Simulation summary

According to DFT-PBEsol, monoclinic Si₂GeO₆ in C2 ((001)-plane biaxial strain: +2.4%) has a volume of 13.6 Å³/atom. At the MACE-MPA-0 (machine-learned potential) level, hexagonal ZrSiC₂ in P6₃mc (-1.5% uniaxial deformation along [0001]) shows a volume of 13.3 Å³/atom. At the MACE-MPA-0 (machine-learned potential) level, GeSi7 in P-43m (-1% uniaxial strain along [111]) shows a volume of 20.6 Å³/atom. According to DFT-PBEsol, LiCuIn2Se4 in I-4 has a volume of 24.8 Å³/atom. According to WC, orthorhombic W₂MoCrC₄ in Pmm2 (Pmm2 chemical order, 67% hetero-pairs) has a volume of 9.9 Å³/atom. According to SevenNet-0 (machine-learned potential), tetragonal PdNiZn₂ in P4/mmm has a volume of 13.4 Å³/atom. Experiment gives unstrained CuCrO2 (R-3m) a volume of 10.91 Å³/atom (diffraction). At the CHGNet 0.3.0 (machine-learned potential) level, CuCrO2 in C2/m (-1% biaxial strain in the (001) plane) (remark: doubtful) shows a volume of 11.3 Å³/atom. Experiment gives KNbO3 (P4mm) a volume of 12.98 Å³/atom (diffraction). At the MACE-MPA-0 (machine-learned potential) level, cubic potassium niobate (KNbO₃) in Pm3̄m shows a volume of 13.4 Å³/atom.